Calculated properties

When Li2CN2 (space group I4/mmm) (+0.5% biaxial strain in the (001) plane) is calculated with PBEsol (remark: without LO-TO splitting), the maximum zone-center phonon frequency (no LO-TO splitting) is 2069 cm-1. Experimentally, unstrained Li2CN2 (I4/mmm) has a highest zone-centre phonon of 2035 cm⁻¹ (powder, diffuse-reflectance FTIR).
When Ti2AlLiO6 (space group Pmm2) is calculated with SevenNet-l3i5 (machine-learned potential) (remark: doubtful: it relaxed to a cell whose proportions differ from the given one's by over 8%; without LO-TO splitting), the maximum zone-center phonon frequency (no LO-TO splitting) is 926 cm-1.
When AgNi3Al4 (space group P-4m2) is calculated with EAM (force field) (remark: without LO-TO splitting), the maximum zone-center phonon frequency (no LO-TO splitting) is 297 cm-1.
When GaTlCa2N2 (space group P4mm) is calculated with SevenNet-0 (machine-learned potential) (remark: without LO-TO splitting), the maximum zone-center phonon frequency (no LO-TO splitting) is 566 cm-1.
We ran LDA on Ge2SnS3 (space group P-3m1) (remark: without LO-TO splitting) and found that its maximum zone-center phonon frequency (no LO-TO splitting) is 258 cm-1.
When Ga3Y (space group Pm-3m) (in the unit cell of YPt3) is calculated with PBEsol (remark: without LO-TO splitting), the maximum zone-center phonon frequency (no LO-TO splitting) is 254 cm-1.
We ran PET-OMat-S (machine-learned potential) on CsScSe2 (space group R-3m) (remark: without LO-TO splitting) and found that its maximum zone-center phonon frequency (no LO-TO splitting) is 254 cm-1.
We ran PET-MAD-S 1.6 (machine-learned potential) on Pb2RaP2 (space group P-3m1) (remark: without LO-TO splitting) and found that its maximum zone-center phonon frequency (no LO-TO splitting) is 230 cm-1.
We ran r²SCAN+D3(BJ) on C52H46O4 (space group P-1) (at a pressure of 2 GPa) (remark: doubtful: the cell isn't fully relaxed; without LO-TO splitting) and found that its maximum zone-center phonon frequency (no LO-TO splitting) is 3272 cm-1.
We ran PET-MAD-S 1.6 (machine-learned potential) on PtFr2H4 (space group I4/mmm) (remark: without LO-TO splitting) and found that its maximum zone-center phonon frequency (no LO-TO splitting) is 2076 cm-1.
When Mo3Ti4 (space group I4/mmm) is calculated with PET-OMat-S (machine-learned potential) (remark: without LO-TO splitting), the maximum zone-center phonon frequency (no LO-TO splitting) is 262 cm-1.
We ran r²SCAN on Cd4S2SeTe (space group P3m1) ([0001] axis strained uniaxially by -3%) (remark: without LO-TO splitting) and found that its maximum zone-center phonon frequency (no LO-TO splitting) is 291 cm-1.
We ran optB88-vdW on carbon bisulfide (space group P4_2/mnm) (remark: without LO-TO splitting) and found that its maximum zone-center phonon frequency (no LO-TO splitting) is 1480 cm-1. In experiments on CS2 (Cmce), the highest zone-centre phonon is 1530 cm⁻¹ (ATR infrared).
We ran rVV10 on FeNi2Nb (space group P4/mmm) (remark: without LO-TO splitting) and found that its maximum zone-center phonon frequency (no LO-TO splitting) is 253 cm-1.
We ran SevenNet-l3i5+D3(BJ) (machine-learned potential) on COSe (space group R3m) (+4.5% biaxial strain in the (10-10) plane, other dimensions held) (remark: without LO-TO splitting) and found that its maximum zone-center phonon frequency (no LO-TO splitting) is 2056 cm-1.
When Al2Ga4N5Sb (space group Cm) is calculated with PET-OMAD-S (machine-learned potential) (remark: doubtful: it relaxed to a cell whose proportions differ from the given one's by over 8%; without LO-TO splitting), the maximum zone-center phonon frequency (no LO-TO splitting) is 716 cm-1.